r²SCAN+rVV10 run on C2H8ZnN2O4Te2 (P21/c), at 8 GPa (remark: doubtful) finished: hole effective mass (harmonic mean over directions) = 0.813 m0
GGA-PBEsol run on Ir₁₂Co₂Ni (I4/m), +1.6% biaxial strain in the (001) plane, other dimensions held finished: computed E_g = 0.00 eV
r2SCAN meta-GGA run on BaMgCdGa₂ (F222) finished: computed E_g = 0.00 eV
DFT-LDA run on Rb₂Na₂Li₂SbP (Pm) (remark: doubtful: it includes the strain energy of another functional's geometry) finished: ΔE_f = -0.46 eV/atom
GFN1-xTB (tight binding) run on In₃GaN₃Sb (P3m1), +1.5% uniaxial strain along [0001] (remark: doubtful: this method may have relaxed the cell to another structure than the given one) finished: E_strained − E_unstrained = 1.893 meV/atom, uniaxial normal stress (compression negative) = 2.230 GPa
GGA-PBEsol run on cubic ScB₁₂, at 1.5 GPa finished: V/N = 7.7 Å^3/atom [measured: ScB12 (Fm-3m) at ambient pressure: volume = 7.80 Å³/atom (diffraction)]
r2SCAN meta-GGA run on Ta16Cu2Au2AlGa3 (I422), at 4.5 GPa finished: electronic density of states near the Fermi level (within about 0.4 eV) = 0.599 states/eV per atom
r2SCAN meta-GGA run on HgPb3Se2Te2 (Cmmm) finished: crystal density = 8.292 g/cm³, nearest-neighbor distance averaged over all atoms = 3.037 Å, lattice parameter a = 8.735 Å, unit-cell parameter b = 13.01 Å, length of lattice vector c = 4.353 Å, avg. NN distance at the Hg site (6 neighbors) = 3.113 Å
r²SCAN+rVV10 run on HfZr₂Se₃Te₃ (P3m1) finished: lattice parameter a = 3.860 Å, length of lattice vector c = 19.63 Å, crystal density = 6.430 g/cm³, nearest-neighbor distance averaged over all atoms = 2.779 Å
MACE-MPA-0 (machine-learned potential) run on CrN (I4/mmm), -3% uniaxial strain along [100] finished: V/N = 8.6 Å^3/atom [measured: unstrained CrN (Fm-3m): volume = 8.92 Å³/atom (diffraction)]
r2SCAN meta-GGA run on HfNi₇ (P6̄m2) (remark: doubtful) finished: compression modulus = 200 GPa
PET-OMat-S (machine-learned potential) run on Co₄P₄Se₃S (R3) finished: Voigt–Reuss–Hill shear modulus = 104.8 GPa, modulus of elasticity (Hill average) = 251.2 GPa, elastic constant C11 = 264.3 GPa, elastic constant C12 = 60.62 GPa, elastic constant C13 = 83.86 GPa, elastic constant C33 = 262.7 GPa